{"formula": "hexagonal MgCo6Si6", "sg": "P6/mmm", "xc": "GGA-PBEsol", "volume [Å³/atom]": 12}
{"formula": "bcc Ba", "xc": "r²SCAN+D4", "volume [Å³/atom]": 65, "experiment": "volume = 62.50 Å³/atom (5 K, diffraction)"}
{"formula": "monoclinic GeSi3O8", "sg": "C2", "case": "-2.25% biaxial strain in the (001) plane", "xc": "PET-OMat-S+D3(BJ) (machine-learned potential)", "volume [Å³/atom]": 13}
{"formula": "rhombohedral CdCl2", "sg": "R-3m", "xc": "PBE+D4", "volume [Å³/atom]": 25, "experiment": "volume = 24.94 Å³/atom (diffraction)"}
{"formula": "monoclinic ZrTiSe4", "sg": "P2/m", "case": "+0.5% biaxial strain in the (100) plane", "xc": "PBE+D3(BJ)", "volume [Å³/atom]": 23, "experiment": "unstrained ZrTiSe4 (P2/m): volume = 23.13 Å³/atom (diffraction)"}
{"formula": "SrPbNb2O6", "sg": "P4/mmm", "case": "-1% uniaxial strain along [001]", "xc": "GGA-PBE", "volume [Å³/atom]": 13}
{"formula": "stannite Cu2HgSnSe4", "sg": "I-42m", "xc": "GGA-PBEsol", "volume [Å³/atom]": 24, "experiment": "volume = 24.25 Å³/atom (diffraction)"}
{"formula": "monoclinic Mg3Bi2S2Cl8", "sg": "C2/m", "xc": "PBE+D3", "volume [Å³/atom]": 25}
{"formula": "PbCuH4", "sg": "P4/mmm", "xc": "GGA-PBE", "volume [Å³/atom]": 10}
{"formula": "NaNbSe2", "sg": "P63/mmc", "case": "-2.4% biaxial strain in the (0001) plane", "xc": "MACE-MPA-0 (machine-learned potential)", "volume [Å³/atom]": 20, "experiment": "unstrained NaNbSe2 (P63/mmc): volume = 20.10 Å³/atom (diffraction)"}
{"formula": "monoclinic Mo6C5", "sg": "C2/m", "xc": "r²SCAN", "volume [Å³/atom]": 11}
{"formula": "tetragonal BaSrTi2O6", "sg": "P4/mmm", "case": "+0.75% uniaxial strain along [001]", "xc": "rigid-ion Morse (force field)", "volume [Å³/atom]": 12}
{"formula": "orthorhombic ZrSbH3", "sg": "Cmcm", "xc": "GGA-PBE", "volume [Å³/atom]": 12}
{"formula": "CeAgCuGe2", "sg": "I-4m2", "case": "-1% biaxial strain in the (001) plane", "xc": "PET-OMat-S (machine-learned potential)", "volume [Å³/atom]": 19}
{"formula": "orthorhombic Cd2SeTe", "sg": "Ima2", "xc": "GGA-PBEsol", "volume [Å³/atom]": 31}
{"formula": "tetragonal Ta2W2CN3", "sg": "P4/mmm", "case": "at 8 GPa", "xc": "r²SCAN", "volume [Å³/atom]": 10}
{"formula": "L12 Ni3Fe", "sg": "Pm-3m", "xc": "PET-OMat-S (machine-learned potential)", "volume [Å³/atom]": 11, "experiment": "volume = 11.14 Å³/atom (diffraction)"}
{"formula": "rhombohedral ScInO3", "sg": "R-3", "xc": "MACE-MPA-0 (machine-learned potential)", "volume [Å³/atom]": 13}
{"formula": "monoclinic Cd4SSe2Te", "sg": "Cm", "xc": "LDA", "volume [Å³/atom]": 28}
{"formula": "orthorhombic RhIr3O8", "sg": "Cmmm", "case": "+2% biaxial strain in the (001) plane", "xc": "MACE-MPA-0 (machine-learned potential)", "volume [Å³/atom]": 11}
{"formula": "hexagonal WS2", "sg": "P63/mmc", "case": "+4.5% biaxial strain in the (0001) plane", "xc": "PBE+D3(BJ)", "volume [Å³/atom]": 19, "experiment": "unstrained WS2 (P63/mmc): volume = 17.68 Å³/atom (diffraction)"}
{"formula": "Hg4TeSe3", "sg": "P-43m", "case": "+2% biaxial strain in the (001) plane", "xc": "GGA-PBEsol", "volume [Å³/atom]": 31}
{"formula": "trigonal PtS2", "sg": "P-3m1", "xc": "GFN1-xTB (tight binding)", "volume [Å³/atom]": 16, "experiment": "volume = 18.26 Å³/atom (diffraction)"}
{"formula": "hexagonal Ga2SbCl", "sg": "P-6m2", "case": "at 1 GPa", "xc": "rev-vdW-DF2", "volume [Å³/atom]": 27}
{"formula": "CrIn2O4", "sg": "Fd-3m", "xc": "GGA-PBEsol", "remark": "not the ground state", "volume [Å³/atom]": 13}
{"formula": "alpha-Ga", "xc": "SevenNet-l3i5 (machine-learned potential)", "volume [Å³/atom]": 20, "experiment": "volume = 19.59 Å³/atom (diffraction)"}
{"formula": "W3Mo2Si10", "sg": "C2/m", "case": "+1% uniaxial strain along [001]", "xc": "GGA-PBEsol", "volume [Å³/atom]": 13}
{"formula": "monoclinic AuSbW2O8", "sg": "P2", "xc": "MACE-MPA-0 (machine-learned potential)", "volume [Å³/atom]": 14}
{"formula": "orthorhombic W2MoSi6", "sg": "C222", "case": "-2.4% biaxial strain in the (010) plane", "xc": "LDA", "volume [Å³/atom]": 13}
{"formula": "cubic Pb2SrIrO6", "sg": "Fm-3m", "xc": "SevenNet-l3i5 (machine-learned potential)", "volume [Å³/atom]": 16}
{"formula": "Al2ScN3", "sg": "P3m1", "xc": "r²SCAN", "volume [Å³/atom]": 12}
{"formula": "cubic SrRuO3", "sg": "Pm-3m", "xc": "GGA-PBEsol", "volume [Å³/atom]": 12, "experiment": "SrRuO3 (Pnma): volume = 12.08 Å³/atom (diffraction)"}